First-principles data

At the BEEF-vdW against the same mixture relaxed again level, WReB (P4/mbm) (compare: mixture) shows a BEEF-vdW energy relative to the mixture of competing phases of 45 meV atom⁻¹.
According to r²SCAN+U, the (210) face of Sr3CaMn2O8 (P4mm) has an E_surf of 1.36 J m⁻².
According to a learned potential, harmonic, on a structure that the potential relaxed and DFT didn't, FeGeTaN4 (P4122) has a MLIP-predicted lowest ω_opt(Γ) (< 0 if imaginary) of -145 cm⁻¹, a maximum phonon frequency at Γ from a machine-learned interatomic potential (no NAC) of 863 cm⁻¹, a MLIP-predicted frequency of the softest cell-doubling mode (negative for an unstable mode) of -151 cm⁻¹, a frequency of the most unstable phonon mode with a machine-learned interatomic potential (negative, or 0 if all modes are stable) of -151 cm⁻¹ and a MLIP maximum phonon frequency of 863 cm⁻¹.
At the r²SCAN+rVV10 level, Cd4AsI5 (P3m1) shows an E_f of -0.53 eV per atom.
According to r²SCAN+rVV10, the (101) face of CdIn (P4/nmm) (remark: perhaps lowered by a distortion) has an E_surf of 0.57 J m⁻².
At the r2SCAN level, the (111) face of TaNbRe2 (Fm-3m) shows an E_surf of 3.61 J m⁻².
According to r2SCAN, Nd3MoCr2B12 (C2/m) has an E_f of -0.56 eV per atom.
At the r2SCAN level, LaRh3O6 (C2/m) shows a bulk modulus B of 140 GPa.
According to r2SCAN, Ni2(SeO3)ClF (P212121) has a bulk modulus B of 74 GPa.
At the r2SCAN level, CaNi2As2 (I4/mmm) shows a ρph(300 K) along the best-conducting direction (r2SCAN) of 17.42 μΩ-cm, a ρ_max/ρ_min over crystal directions in r2SCAN of 1.89, an electrical resistivity due to phonon scattering at 77 K, calculated with Ziman's formula and the r2SCAN functional of 5.00 μΩ-cm, a temperature coefficient of the phonon-limited resistivity at room temperature in r2SCAN of 0.350 % per K, an electron transport lifetime τtr at room temperature (Drude model, r2SCAN) of 8.2 fs and a plasma energy ħω_p (r2SCAN) of 4.85 eV. When it is measured, the plasma energy is 4.34 eV (single crystal, in the basal plane, 300 K, ab-plane reflectance).
According to r²SCAN+rVV10, RbTi3Bi5 (P6/mmm) has an E_f of -0.36 eV per atom.
At the r²SCANh level, LiNbO2F2 (Pc) shows a calculated Eg^dir of 4.65 eV and a density ρ of 4.15 g/cm³.
At the r²SCAN+rVV10 level, La3Bi2Te3 (P4/nmm) shows a magnetic moment per atom of 0.00 μ_B/atom.
According to r2SCAN, Tl6Ge2O7 (P-3) has a density ρ of 7.04 g/cm³, a signed distance to the hull of all other phases (positive above) of -27 meV atom⁻¹ and a cohesive energy of 3.90 eV per atom.
At the r2SCAN level, the (001) face of ZrNb2C3 (P4/nmm) shows an E_surf of 1.55 J m⁻².
At the r2SCAN level, the (100) face of LaPdSi3 (I4mm) shows an electron work function of 3.71 eV.
According to r2SCAN, Sc2NS (P63/mmc) has a ρph(300 K) along the best-conducting direction (r2SCAN) of 18.98 μΩ-cm, a ρ_max/ρ_min over crystal directions in r2SCAN of 8.44, an electrical resistivity due to phonon scattering at 77 K, calculated with Ziman's formula and the r2SCAN functional of 1.35 μΩ-cm, a temperature coefficient of the phonon-limited resistivity at room temperature in r2SCAN of 0.450 % per K, an electron transport lifetime τtr at room temperature (Drude model, r2SCAN) of 12.3 fs and a plasma energy ħω_p (r2SCAN) of 3.85 eV.
At the r²SCAN+rVV10 level, the (110) face of Ba3Bi2O (Cmcm) shows an E_surf of 0.52 J m⁻².
According to r2SCAN, the (310) face of Ta2VB2 (P4/mbm) has an electron work function of 4.36 eV.
At the PET-MAD, anharmonic (SCPH), on a structure that the potential relaxed and DFT didn't level, WMoO6 (P6/mmm) (temperature: 600) shows a static ω_min in the supercell (SCPH, ML potential, T = 600 K) of -98 cm⁻¹, a lowest cell-doubling ω_static (SCPH, 600 K, MLIP) of -98 cm⁻¹, a static ω(Γ) of the lowest optical branch at T = 600 K (SCPH, MLIP) of -97 cm⁻¹, a static frequency of the lowest-lying zone-centre optic mode, provided it is polar, at 600 K by SCPH with a machine-learning interatomic potential of -97 cm⁻¹, a degree of anharmonicity at 600 K with zero-point vibrations included (SCPH, ML potential) of 0.94 and a SCPH atomic volume at 600 K using a machine learning interatomic potential of 15.01 A^3/atom.
At the r²SCANh level, AgScS2 (Pnma) shows an electronic part of the relative permittivity (εel) of 7.23, a min. optical phonon freq. (Γ point) of -13 cm⁻¹ and a maximum phonon frequency ω_max at Γ (with NAC) of 377 cm⁻¹.
According to r2SCAN, Ba4SrLa3Zn3TaO15 (P63mc) has an E_f of -2.95 eV per atom.
At the linear response in r²SCAN level, Ti2InO (P63/mmc) (spin-orbit: if heavy) shows an electron-phonon coupling constant of 1.14.
At the HSE06, on the structure from r²SCAN+U+rVV10, of the electrons alone, at long wavelengths level, PbCu2O3 (Pmmn) shows an index of refraction (n) of 2.341 and a birefringence δ of 0.469.